Within GW (G₀W₀@PBE), ordered MoSe1.5Te0.5 [P3m1] (ε_biax = -0.5% in the (0001) plane) is found to have a theoretical band-gap energy of 0.99 eV. As measured, MoSe1.5Te0.5 (alloy, P63/mmc) has an optical gap of 1.42 eV (1 layer, photoluminescence peak).

Within SCAN, 4H-ZnS [P63mc] is found to have a theoretical band-gap energy of 2.56 eV. Experimentally, it has a band gap of 3.85 eV (4H).

Within RPBE+D3, C15 MgZn2 [Fd-3m] is found to have a theoretical band-gap energy of 0.00 eV. As measured, MgZn2 (phase not stated) has a band gap of 0 eV (metallic, no gap).

ordered Ga0.5Al0.5N [P3m1] (ε_biax = +2% in the (11-20) plane) was studied in HSE06@PBE, where its theoretical band-gap energy equals 3.80 eV.